First-principles data

* Heusler InCu₂La: r²SCAN adsorption energy of S by r2SCAN -3.712 eV
* (011)-oriented NaSCN surface (space group Pnma, #62): r2SCAN+rVV10 surface energy 0.20 J/m²
* GeTe₂ (space group P3̄m1, #164): vdW-DF-cx energy of formation 0.00 eV per atom
* (112)-oriented Al₄Fe₃Mn surface (space group I4/mmm, #139): r²SCAN work function 4.40 eV
* MgHgO2 (space group R-3m): DD-RSH-CAM with spin-orbit coupling calculated band gap 4.19 eV
* Cu3Mo2O8(OH)2 (space group P-1), (12-1) surface: r2SCAN+U surface energy 0.35 J/m²
* Ca2Al7 (space group R-3m), (0001) surface: DFT-LDA surface energy 0.91 J/m²
* Cu₃AsSe₂S₂ (space group C2, #5): r²SCAN energy of the cheapest swap of two unlike atoms 1.13 eV
* AlZr₃O (space group Cmcm, #63): r²SCAN energy of formation -1.42 eV per atom
* (011̄1)-oriented CuNi₁₅Si₂₄ surface (space group P3m1, #156), treated as non-magnetic: r²SCAN surface energy 1.78 J/m²
* LaMgGa (space group P-62m): r²SCAN energy of the cheapest swap of two unlike atoms 1.02 eV
* In₄CdP₄S (space group R3m, #160): r2SCAN+rVV10 bulk modulus 69 GPa
* HfLi₂Se₂S (space group Immm, #71): G0W0 with spin-orbit coupling calculated band gap 1.88 eV
* MgBi₂O₄ (space group C2/m, #12): r2SCAN+rVV10 energy of formation -1.77 eV per atom
* ScYSe₃ (space group Pnma, #62): G0W0 from r2SCAN (with r2SCAN's spin-orbit coupling added) calculated least direct gap by G0W0 with spin-orbit coupling 2.72 eV, calculated excess of the least direct gap over the band gap by G0W0 with spin-orbit coupling 0.21 eV
* (203̄)-oriented Cu₃Pd₄ surface (space group C2/m, #12): r²SCAN work function 4.97 eV
* face-centered cubic Tl: r²SCAN energy of formation 0.02 eV per atom
* GaLa₃O₆ (space group Cmc2₁, #36): r²SCAN electronic permittivity by r2SCAN 4.03
* SnHgCuAgTe₄ (space group I4̄, #82), neutral V_Te, in the tellurium-rich limit: r²SCAN defect formation energy 1.38 eV
* (101̄0)-oriented Ti₂GeC MAX phase surface: r2SCAN+rVV10 work function 4.11 eV
* Ta (space group Im-3m), (211) surface: r²SCAN adsorption energy of whole H2O in r2SCAN -0.94 eV
* (201̄)-oriented Sn₂Be₂AsP₃ surface (space group C2, #5): r2SCAN+rVV10 (remark: may be polar) surface energy 1.14 J/m²
* Ca7Ti8GeTe8O48 (space group P312): HSEsol energy of formation -2.30 eV per atom
* W₂SmTlO₈ (space group C2/c, #15): HSE volume 13.8 Å³ per atom [experiment: volume 13.82 Å³/atom (diffraction)]
* (201)-oriented Sc₄Sb₃Se surface (space group Cmmm, #65): r²SCAN adsorption energy of whole H2 in r2SCAN -0.20 eV
* 4Hc-TaSe₂ (space group P6₃mc, #186): vdW-DF-cx density 8.79 g/cm³, energy above competing phases -52 meV/atom, states at Fermi level 0.85 per eV per atom [experiment: TaSe2 (2H, P63/mmc): density 8.66 g/cm³]
* InSc₃S₆ (space group C2/c, #15): r2SCAN+rVV10 binding energy of a hydrogen-like acceptor 40.3 meV, orbital radius of a hydrogen-like acceptor 8.6 Å, binding energy of a hydrogen-like donor 37.1 meV, orbital radius of a hydrogen-like donor 9.3 Å, static permittivity that screens a point charge 19.7
* MnLaGe₂ (space group Cmcm, #63): r²SCAN net moment 0.00 μB per atom
* (112)-oriented Al₆MoZr surface (space group P4/mmm, #123): r²SCAN work function 4.07 eV
* Mn3WO6 (space group R-3), (12-32) surface: r²SCAN (remark: perhaps lowered by a distortion) surface energy 0.88 J/m²
* (100)-oriented rutile HfO₂ surface: r²SCAN surface energy 1.49 J/m²
* Zn₂CdMgTe₄ (space group I4̄, #82): r2SCAN+rVV10 mean surface energy of the equilibrium shape 0.42 J/m², share of the equilibrium shape on its main form of face 67 %, flatness of the equilibrium shape 1.01, elongation of the equilibrium shape 1, sphericity of the equilibrium shape 0.90, formation energy of a 5 nm particle -0.535 eV per atom